Calculated properties

DFT-r2SCAN predicts that orthorhombic ordered Rb₀.₅K₀.₅LaTi₂O₆ (Amm2) has a ρ of 5.39 g cm⁻³, a formation energy with respect to competing phases of 6 meV per atom and a cohesive energy of 6.44 eV atom⁻¹.
r2SCAN+rVV10 predicts that chalcopyrite manganese silicon diphosphide has a volume of 19.4 Å³/atom.
DFT-r2SCAN predicts that trigonal rubidium hexafluorohafnate(IV) (P-3m1) has a high-frequency relative permittivity of 2.13, a frequency of the lowest-lying optic mode at the zone centre of 47 cm^-1 and a top of the phonon spectrum at Γ with the LO–TO correction applied of 589 cm^-1.
DFT-r2SCAN gives hexagonal KCuTe (P6₃/mmc) a high-frequency relative permittivity of 6.53.
r2SCAN+rVV10 gives Ca2NF (I41/amd) a volume of 15.1 Å³/atom.
DFT-PBEsol gives NaMo2S4 (C2/m) a ρ of 4.34 g cm⁻³ and a DOS at EF of 0.19 per eV per atom.
r2SCAN+rVV10 predicts that ReO3-type uranyl oxide has a frequency of the lowest-lying optic mode at the zone centre of 192 cm^-1, a top of the phonon spectrum at Γ with the LO–TO correction applied of 808 cm^-1 and a mean infrared-active phonon frequency of 342 cm^-1.
r2SCAN+D4 predicts that monoclinic arsenic(II) sulfide (C2/c) has a ρ of 3.50 g cm⁻³ and a formation energy with respect to competing phases of -7 meV per atom. Experimentally, As4S4 (realgar, P21/c) has a density of 3.56 g/cm³ (298 K).
DFT-HSE06 predicts that tetragonal ordered Hg₀.₅Zn₀.₅I₂ (P-4m2) has a computed direct band gap of 2.50 eV and a computed E_gap with SO coupling of 2.16 eV.
DFT-r2SCAN gives tetragonal cadmium diphosphide a volume of 23.4 Å³/atom. As measured, it has a volume of 23.04 Å³/atom (diffraction).
DFT-r2SCAN predicts that GaPO4 (Cc) (remark: without LO-TO splitting) has a highest optical phonon frequency at Γ of 1181 cm^-1.
r2SCAN+rVV10 predicts that Cs3PtF (Pm-3m) has a formation energy of -1.16 eV atom⁻¹.
r2SCAN+rVV10 predicts that monoclinic PClO₃ (P2₁) has a computed direct band gap of 3.59 eV.
DFT-HSE06 gives monoclinic Ba₃TaCuAs₄ (P2₁/m) a computed Eg of 1.04 eV.
DFT-r2SCAN gives rhombohedral PdZr₃S₆ (R-3) a volume of 20.9 Å³/atom.
PBEsol, quasi-harmonic to first order predicts that tetragonal LuB₂C₂ (P4/mbm) has a PBEsol coefficient of linear thermal expansion (CLTE) at 300 K, averaged over the three axes of 6.7 10⁻⁶/K, a DFT-PBEsol average linear TEC in the range 300–1000 K of 8.3 10⁻⁶/K, an average Grüneisen parameter at 300 K (PBEsol) of 1.29 and an αV BT (300 K, PBEsol) of 3.26 MPa/K.